{"formula": "Ga₂SeS", "sg": "#160", "case": "2D slab, 2L", "xc": "HSE06@PBE", "computed smallest direct gap [eV]": 2.497}
{"formula": "Pb₄TeSSe₂", "sg": "#99", "case": "(110) surface plane, 9.2 Å slab", "xc": "PBEsol", "computed smallest direct gap [eV]": 0.529}
{"formula": "Sn₂GeSTe₂", "sg": "#156", "case": "(112̄0) surface plane, 4.2 Å slab", "xc": "HSE06", "computed smallest direct gap [eV]": 1.662}
{"formula": "Al2CO", "sg": "Ima2", "case": "(100) surface, 7.9 Å film", "xc": "PBE", "computed smallest direct gap [eV]": 0.388}
{"formula": "tantalum vanadium oxide (TaVO₅)", "sg": "#11", "xc": "r²SCAN", "computed smallest direct gap [eV]": 2.037}
{"formula": "sodium cobalt gallium oxide (Na₂CoGaO₄)", "sg": "#12", "case": "(010) surface plane, 5.9 Å slab", "xc": "r2SCAN+rVV10", "computed smallest direct gap [eV]": 0.843}
{"formula": "HgCd₂SSe₂", "sg": "#44", "case": "(100) surface plane, 8.5 Å slab", "xc": "PBE+D3(BJ)", "computed smallest direct gap [eV]": 1.093}
{"formula": "2H-SnS₂", "sg": "#164", "case": "2D slab, 1 monolayer", "xc": "HSEsol", "computed smallest direct gap [eV]": 2.602, "experiment": "bulk SnS2 (CdI2 type, P-3m1): smallest direct gap = 2.88 eV (single crystal, forbidden direct transitions, optical absorption)"}
{"formula": "hexagonal InGaO3", "sg": "P63/mmc", "case": "(10-10) surface, 11.4 Å film", "xc": "PBE", "computed smallest direct gap [eV]": 1.352, "experiment": "bulk InGaO3 (β-Ga2O3 type, C2/m): band gap = 3.3 eV (approximate)"}
{"formula": "skippenite (Bi2Se2Te)", "sg": "R-3m", "case": "sheet, 1 layer", "xc": "HSE06@PBE", "computed smallest direct gap [eV]": 1.901, "experiment": "bulk Bi2Se2Te (alloy, R-3m): band gap = 0.25 eV (ARPES at 10-80 K)"}
{"formula": "yttrium oxide (Y₂O₃)", "sg": "#56", "case": "(010) surface plane, 12.1 Å slab", "xc": "PBE0@PBE", "computed smallest direct gap [eV]": 4.679, "experiment": "bulk Y2O3 (Ia-3): band gap = 5.7 eV"}
{"formula": "KNO₃ phase IV", "sg": "#62", "case": "(010) surface plane, 10.6 Å slab", "xc": "HSE06", "computed smallest direct gap [eV]": 4.482}